triclinic La2YMoO6 in P1 | HISS (remark: not the ground state) | cell volume per atom 15 A^3/atom
orthorhombic Hf3CN2 in Immm | DFT (LDA) (remark: doubtful: it includes the strain energy of another functional's geometry) | ΔE_f -1.8 eV per atom
monoclinic ordered CdS0.25Se0.75 in Pm | evGW0@r2SCAN | calculated minimum direct band gap 1.515 eV
rhombohedral LaAlIn2O6 in R-3 | SevenNet-l3i5 (machine-learned potential) | cell volume per atom 14 A^3/atom
tetragonal HgRh2NiC in P4/mmm | hybrid DFT (HSE06) | cell volume per atom 13 A^3/atom
monoclinic ordered Mg0.25Zn0.75S in Pm | hybrid DFT (HSE06) | calculated minimum direct band gap 3.526 eV; vs experiment: Mg0.25Zn0.75S (alloy, P63mc): band gap 3.95 eV (film, 300 K, optical transmission)
tetragonal ordered Mg0.5Cd0.5SiP2 in I-4 | HISS | calculated minimum direct band gap 2.390 eV
orthorhombic Y2Sc2GaN5 in Immm | DFT (r2SCAN) | ΔE_f -1.6 eV per atom